First-principles data

hexagonal CuAg (P-6m2), lattice fixed to that of PtAg by DFT (LDA) → density of states within about 0.2 eV of the Fermi level 0.313 states/eV per atom, mean Fermi velocity 11.46 10⁵ m/s
HfTiSi (P4/nmm) by DFT (PBEsol) → formation energy -0.79 eV/atom
triclinic phosphorus trichloride (P-1) by DFT (LDA) → lowest optical phonon at the zone centre (negative if imaginary) 34.95 cm⁻¹
orthorhombic ordered Ba2Sb0.5As0.5 (Cmcm) by hybrid DFT (HSE06) → density of states within about 0.4 eV of the Fermi level 0.427 states/eV per atom, shear modulus (Hill average) 15.02 GPa, Young's modulus (Hill average) 37.50 GPa, highest zone-centre vibration of the computed cell 120.4 cm⁻¹, energy of mixing from Ba2As and Ba2Sb in the I4/mmm structure 12.39 meV/atom, Poisson's ratio (Hill average) 0.249
SbS (P-3m1), +0.75% shear strain between [11-20] and [0001] by PET-OMat-S+D3(BJ) (machine-learned potential) → energy relative to the unstrained cell 0.093 meV/atom, shear stress 0.159 GPa
tetragonal SrPd2P4 (I4/mmm) by DFT (PBEsol) → elastic constant C33 153.6 GPa, elastic constant C44 27.80 GPa, Poisson's ratio (Hill average) 0.348, longitudinal speed of sound in a polycrystal 5.363 km/s, transverse speed of sound in a polycrystal 2.586 km/s, elastic Debye temperature 324.5 K
trigonal tellurium (P3121) by vdW-DF3-opt1 (remark: doubtful: it relaxed to a cell whose proportions differ from the given one's by over 8%) → volume 32.7 Å³/atom; vs experiment: volume 34.00 Å³/atom (diffraction)
orthorhombic Zr2WSi6 (C222) by hybrid DFT (HSE06) → lowest optical phonon at the zone centre (negative if imaginary) 108.4 cm⁻¹
Zr3C2 (R-3m), on the lattice of Ta3C2 by HISS+SOC → density of states within about 0.2 eV of the Fermi level 0.260 states/eV per atom
AlB2-type niobium diboride, +1.2% shear deformation between [11-20] and [0001] by hybrid DFT (HSE06) (remark: without LO-TO splitting) → highest zone-center phonon frequency 817 cm-1
orthorhombic Sc3Rh3Fe2CoCd3 (Imm2) by PET-OMat-S (machine-learned potential) → volume 16.5 Å³/atom
rhombohedral NaLiSe (R-3m) by mTASK (remark: doubtful) → mean electron effective mass 0.37 m_e